First-principles data

compound & symmetry & functional & remark & result & expt. \\
\hline
bowieite (Rh$_{2}$S$_{3}$) & - & MS2 & - & volume 15.8 Å^3/atom & volume 15.54 Å³/atom (diffraction) \\
ReO3-type ScF$_{3}$ & - & BLYP & - & cell length a 4.088 angstrom & a = 4.013 Å (300 K, diffraction) \\
SbSeI & Pnma & HSE06 & without LO-TO splitting & highest optical phonon frequency at Γ 231 cm^-1 & SbSeI (Pnma): highest zone-centre phonon 207 cm⁻¹ (film, Raman) \\
cubic double perovskite Ba$_{2}$ZnWO$_{6}$ & - & HSEsol & - & electronic dielectric constant 4.38 & - \\
inverse spinel NiFe$_{2}$O$_{4}$ & Imma & B3LYP & - & spin moment of nickel 1.63 μ_B; spin moment of iron 3.94 μ_B & NiFe2O4 (inverse spinel, Fd-3m): ordered moment 2.22 μB (for Ni, neutron diffraction), ordered moment 4.86 μB (for Fe, tetrahedral A site, neutron diffraction) \\
CdCl$_{2}$ & R$\bar{3}$m & vdW-DF2 & - & theoretical band-gap energy 2.87 eV & band gap 6.4 eV (single crystal, near-normal-incidence reflectance) \\
UB$_{4}$ & P4/mbm & vdW-DF-cx & - & magnetization M 0.00 μB/atom & - \\
AlAs & - & BLYP & - & highest Γ phonon frequency (with NAC) 370 cm^-1; ω$_{LO}$(Γ) 370 cm^-1 & zone-centre LO phonon 402 cm⁻¹ (300 K) \\
kagome Fe$_{3}$Sn$_{2}$ & - & AM05 & - & volume 15.4 Å^3/atom & - \\
pyrite-type MnTe$_{2}$ & - & rev-vdW-DF2 & - & volume 23.2 Å^3/atom & volume 27.89 Å³/atom (diffraction) \\
monoclinic W$_{18}$O$_{49}$ & - & PBE+U & - & magnetization M 0.12 μB/atom & - \\
rutile-type MnF$_{2}$ & - & revPBE & - & polycrystalline shear modulus G 26.5 GPa; E (polycrystalline average) 71.1 GPa; Poisson's ratio of a randomly oriented polycrystal 0.340; elastic stiffness c11 87.0 GPa; elastic stiffness c12 62.8 GPa; elastic stiffness c13 60.6 GPa & shear modulus 30 GPa (single crystal, Voigt-Reuss-Hill average of measured single-crystal constants), Poisson's ratio 0.349 (rutile, 293 K, Hill average of single-crystal constants, pulse ultrasonic), C11 103 GPa (rutile, single crystal, ultrasonic light diffraction), C12 82 GPa (single crystal, 200 K, ultrasonic velocity), C13 70.9 GPa (rutile, single crystal, ultrasonic light diffraction) \\
Rh$_{2}$O$_{3}$ & R$\bar{3}$c & PET-OMat (a learned potential that was trained on PBE), at its own relaxed structure and not DFT's & - & formation enthalpy -0.69 eV atom⁻¹ & Rh2O3 (phase not stated): formation enthalpy -383 kJ/mol (298 K) \\
Tl$_{4}$PbTe$_{3}$ & I4/mcm & HSE06 & - & theoretical minimum vertical gap between the valence and conduction bands 0.40 eV & band gap 0.19 eV (tetragonal, single crystal, ellipsometry / UV-vis diffuse reflectance) \\
2H-WSe2 & P63/mmc & LDA & - & volume 19.5 Å^3/atom & volume 20.15 Å³/atom (diffraction) \\
pyrite-type RhSe$_{2}$ & Pa$\bar{3}$ & r²SCAN & - & cell length a 6.049 angstrom & a = 6.002 Å (pyrite, 66.7 at.% Se, X-ray powder diffraction) \\